How well do first-principles methods describe C2H8N5O3P (P21/c)?

### Volume
| source | value | notes |
|---|---|---|
| r²SCAN+rVV10 | 9.1 Å³/atom | calculated |
| experiment | 9.48 Å³/atom | 120 K, diffraction |